Simulation summary

formula & space group & system & theory & remark & result & measured \\
\hline
EuGe2-type barium disilicide & - & uniaxial strain ε = -1.2% along [0001] & OFR2 & - & computed band gap 0.00 eV & unstrained BaSi2 (phase not stated): band gap 1.3 eV (approximate value) \\
monoclinic MgPbSn$_{2}$Te$_{4}$ & P2/m & +1.5% (001) biaxial strain & PBEsol & - & lowest optical phonon at the zone centre (negative if imaginary) 32.25 cm⁻¹ & - \\
BaCuZnSn & R3m & - & r2SCAN & - & density of states within about 0.2 eV of the Fermi level 0.564 states/eV per atom; mean Fermi velocity 4.652 10⁵ m/s & - \\
cubic Ti$_{6}$PtAu & Pm$\bar{3}$ & lattice fixed to that of Ti$_{6}$PtIn & HSE06 & - & density of states within about 0.2 eV of the Fermi level 0.761 states/eV per atom & - \\
cubic perovskite CsHgF$_{3}$ & Pm$\bar{3}$m & -1.2% (111) biaxial strain & r2SCAN & doubtful & computed band gap 1.17 eV & - \\
trigonal Ba$_{3}$SrNb$_{2}$O$_{9}$ & P$\bar{3}$m1 & - & HSE06 & without LO-TO splitting & top optical phonon 846 cm⁻¹ & - \\
NaCl-type cadmium sulphide & - & +0.5% (110) biaxial strain & HSE06 & - & density 5.884 g/cm³; mean distance to the nearest neighbour 2.728 Å; shortest distance from S to its first shell of neighbours 2.728 Å; longest distance from S to its first shell of neighbours 2.740 Å; strain normal to the (110) plane -0.421 % & unstrained CdS (P63mc): density 4.8 g/cm³ (Ag-activated scintillator) \\
Y2NiAg & Amm2 & +2.25% shear strain between [001] and [100] & r2SCAN & - & mean distance to the nearest neighbour 2.853 Å; shortest distance from Y to its first shell of neighbours 2.931 Å; longest distance from Y to its first shell of neighbours 3.051 Å & - \\
4H-SiC & P63mc & - & SCAN+rVV10 & - & volume 10.3 Å³ per atom & SiC (R3m): volume 10.33 Å³/atom (diffraction) \\
rhombohedral LaTeF & R$\bar{3}$m & - & PBEsol & - & lowest optical phonon at the zone centre (negative if imaginary) 14.14 cm⁻¹; mean lattice thermal conductivity at 300 K 1.920 W/(m K); lattice thermal conductivity across the c axis at 300 K 2.021 W/(m K); lattice thermal conductivity along the c axis at 300 K 1.716 W/(m K); mean lattice thermal conductivity at 300 K with a single isotope of each element 1.926 W/(m K) & - \\
Rb2I2BrCl & Cm & 1 + 1 superlattice & r2SCAN+D3(BJ) & - & mean electron mass 0.92 electron masses & - \\
orthorhombic Hg$_{2}$MgTe$_{3}$ & Imm2 & - & PET-OMAD-S (machine-learned potential) & without LO-TO splitting & top optical phonon 238 cm⁻¹ & - \\
trigonal SnPt$_{2}$Se$_{6}$ & P$\bar{3}$m1 & - & OFR2 & - & density of states within about 0.2 eV of the Fermi level 0.103 states/eV per atom & - \\
rhombohedral CuGePS & R3m & - & HSE06 & - & elastic constant C33 172.4 GPa; elastic constant C44 42.41 GPa; Poisson's ratio (Hill average) 0.266; longitudinal speed of sound in a polycrystal 5.775 km/s; transverse speed of sound in a polycrystal 3.259 km/s; elastic Debye temperature 405.0 K & - \\
triclinic KSnS$_{3}$ & P$\bar{1}$ & -1.5% (001) biaxial strain & r2SCAN & - & longest distance from S to its first shell of neighbours 2.578 Å; strain normal to the (001) plane 1.588 % & - \\
tetragonal MgWRh$_{2}$ & P4/mmm & - & PET-OMat-S (machine-learned potential) & - & energy of formation -0.34 eV per atom & - \\
trigonal CaZn$_{7}$O$_{8}$ & P3m1 & - & HSE06 & - & computed band gap 2.82 eV & - \\
tetragonal LaNiGe & I4$_{1}$md & - & r2SCAN & - & density 7.082 g/cm³; mean distance to the nearest neighbour 2.642 Å; lattice constant a 4.217 Å; lattice constant c 14.25 Å; mean distance from the Ni site to its 3 nearest neighbours 2.405 Å & a = 4.208 Å (single crystal, single-crystal X-ray diffraction) \\
tetragonal Al$_{6}$P$_{5}$As & P$\bar{4}$m2 & uniaxial strain ε = -0.8% along [001] & PET-MAD-S 1.6 (machine-learned potential) & - & mean lattice thermal conductivity at 300 K 56.81 W/(m K); lattice thermal conductivity across the c axis at 300 K 66.56 W/(m K); lattice thermal conductivity along the c axis at 300 K 37.29 W/(m K); mean lattice thermal conductivity at 300 K with a single isotope of each element 56.81 W/(m K) & - \\
orthorhombic Sc$_{3}$InN$_{4}$ & Cmmm & +1.5% (001) biaxial strain & PBEsol & - & computed smallest direct gap 0.657 eV & - \\
monoclinic Na$_{2}$SnZrS$_{4}$ & P2/m & - & AM05 & - & volume 21.7 Å³ per atom & - \\
Hf4O & Pm-3m & - & r2SCAN & - & lowest optical phonon at the zone centre (negative if imaginary) 114.0 cm⁻¹ & - \\
K2HgSe & Fm-3m & - & PBEsol & - & bulk modulus 21 GPa & - \\
hexagonal LiMgSb & P6$_{3}$mc & - & PBEsol & - & hole mass (harmonic mean over directions) 0.217 m_e; shear modulus (Hill average) 16.75 GPa; Young's modulus (Hill average) 43.15 GPa; elastic constant C11 69.53 GPa; elastic constant C12 35.40 GPa & - \\
pyrophyllite dehydroxylate (Al$_{2}$Si$_{4}$O$_{11}$) & - & - & r2SCAN+D3(BJ) & - & lattice constant a 5.180 Å; lattice constant b 5.186 Å; lattice constant c 9.389 Å; density 2.614 g/cm³; mean distance to the nearest neighbour 1.628 Å & a = 5.191 Å (powder X-ray diffraction, on the paper's own axes) \\
monoclinic tricalcium tungstate (Ca$_{3}$WO$_{6}$) & C2/m & uniaxial strain ε = +3% along [100] & r2SCAN & - & lattice constant a 10.01 Å; lattice constant b 5.700 Å; lattice constant c 5.684 Å; density 4.994 g/cm³; mean distance to the nearest neighbour 2.038 Å; shortest distance from O to its first shell of neighbours 1.928 Å & - \\
rhombohedral Mg$_{2}$Ni$_{3}$Si & R$\bar{3}$m & - & LDA & - & density of states within about 0.2 eV of the Fermi level 0.372 states/eV per atom & - \\
hexagonal Zr$_{2}$MoB$_{6}$ & P6/mmm & - & PBEsol & - & resistivity at 300 K 24.9 μΩ cm & - \\
triclinic Be$_{3}$ZnCd$_{2}$S$_{4}$Se$_{2}$ & P1 & - & HSE06 & - & mean electron mass 0.27 electron masses & - \\
calcium acetylide-III & C2/m & - & optB88-vdW & without LO-TO splitting & top optical phonon 1850 cm⁻¹ & CaC2 (I4/mmm): highest zone-centre phonon 1864 cm⁻¹ (powder, Raman at room temperature) \\
trigonal SrCd$_{2}$F$_{6}$ & P$\bar{3}$1m & - & vdW-DF3-opt2 & without LO-TO splitting & top optical phonon 402 cm⁻¹ & - \\
rhombohedral K$_{2}$PbSe$_{2}$O$_{8}$ & R$\bar{3}$m & -2.4% (11$\bar{2}$0) biaxial strain & PBEsol & without LO-TO splitting & top optical phonon 884 cm⁻¹ & - \\